Simulation summary

Compound  Space group  System  Method  Mean atomic volume [A^3/atom]  expt.
ScCoH3  Cmcm  -  r2SCAN  7.8  -
U2HfB4  Immm  no spin  r2SCAN  11.8  -
monoclinic MoO<sub>3</sub>·2H<sub>2</sub>O  Cm  -  r²SCAN+D4  9.8  -
tetragonal Pr<sub>2</sub>CuSb<sub>4</sub>  P-4m2  -  r²SCAN+rVV10  26.9  -
orthorhombic NaCaCrO<sub>3</sub>  Fddd  -  r²SCAN+U  11.1  -
double perovskite Ca<sub>2</sub>LuTaO<sub>6</sub>  -  -  r²SCAN+rVV10  12.7  -
rhombohedral sodium iodate  R3c  -  r²SCAN+rVV10  15.2  NaIO3 (Pna21): volume 14.94 Å³/atom (diffraction)
MgRh2Zn  Fm-3m  -  r2SCAN  13.9  -
monoclinic LiCrCl<sub>3</sub>  Cc  -  r²SCAN+rVV10  19.7  -
orthorhombic Sr<sub>2</sub>NiCoO<sub>5</sub>  Ima2  -  r²SCAN+U  13.2  -
tetragonal magnesium fluoride  I4/mmm  -  HSE06  18.9  MgF2 (P42/mnm): volume 10.88 Å³/atom (diffraction)
cubic titania  Fd-3m  -  HSE06  23.9  TiO2 (P42/mnm): volume 10.39 Å³/atom (300 K, diffraction)